Computed values

| Formula | Symmetry | System | Theory | Remark | Result | measured |
|---|---|---|---|---|---|---|
| antiferroelectric orthorhombic HfPbO3 | - | - | HSE06+D3 | - | K0 145 GPa | bulk modulus = 142 GPa (orthorhombic perovskite) |
| AlSb | F-43m | - | PBE0 | - | frequency of the highest optical mode at Γ with LO–TO splitting 341 cm⁻¹; longitudinal-optical (LO) phonon frequency at the Brillouin zone center 341 cm⁻¹ | zone-centre LO phonon = 340 cm⁻¹ (zincblende) |
| monoclinic NaSbS2 | C2/c | - | optB86b-vdW | - | atomic volume 23.6 Å3/atom | NaSbS2 (P-1): volume = 23.95 Å³/atom (diffraction) |
| zinc-blende BP | F-43m | - | r2SCANh | - | electronic dielectric constant 8.42 | electronic permittivity = 8.2 (zinc-blende) |
| orthorhombic FeNdO3 | - | - | PBEsol | in its own antiferromagnetic order; 4f moments left out | net spin moment 0.00 μB per atom | - |
| KSbSe2 | P-1 | - | LAK | it relaxed far from the starting structure | ΔHf -0.80 eV atom⁻¹ | - |
| hexagonal ReB2 | P6_3/mmc | - | PBE0 | - | ΘD 765 K | Debye temperature = 731 K (hexagonal ReB2 type, 295 K, from elastic constants, resonant ultrasound spectroscopy) |
| cubic Y2O3 | Ia-3 | - | PBE+D3 | - | K0 143 GPa | bulk modulus = 146 GPa (powder, equation of state) |
| hexagonal InN | - | - | SCAN | - | shear modulus (isotropic average) 57.3 GPa; polycrystalline Young's modulus E 151 GPa; isotropic transverse contraction ratio 0.320; elastic stiffness constant C11 225 GPa; elastic stiffness constant C12 110 GPa; elastic stiffness constant C13 91.1 GPa | C12 = 104 GPa (298 K); InN (P63mc): C11 = 225 GPa (film, grazing-incidence inelastic x-ray scattering), C13 = 108 GPa (film, grazing-incidence inelastic x-ray scattering) |
| NaCl-type NdN | - | - | rVV10 | - | ΔHf -1.46 eV atom⁻¹ | formation enthalpy = -327 kJ/mol, or -1.69 eV/atom (rock salt) |
| Nb3CuO8 | P2_1/c | - | r2SCAN | - | crystal cohesive energy 6.38 eV atom⁻¹ | - |
| α-AuTi | - | - | r2SCAN | - | ΔHf -0.47 eV atom⁻¹ | - |
| inverse spinel Ga2CoO4 | Imma | r2SCAN+U relaxed structure | G₀W₀@r2SCAN+U | - | calculated minimum direct energy gap 2.69 eV | - |
| monoclinic CuO | - | - | SCAN | - | ΔHf -0.81 eV atom⁻¹ | formation enthalpy = -156.1 kJ/mol (298 K) |
| D022 TaPd3 | I4/mmm | - | rev-vdW-DF2 | - | atomic volume 15.2 Å3/atom | volume = 15.01 Å³/atom (diffraction) |
| SrHfO3 | Pnma | - | revPBE+D3 | - | ΔHf -3.35 eV atom⁻¹ | formation enthalpy = -1784 kJ/mol, or -3.697 eV/atom (298 K, Kubaschewski's thermochemical tables) |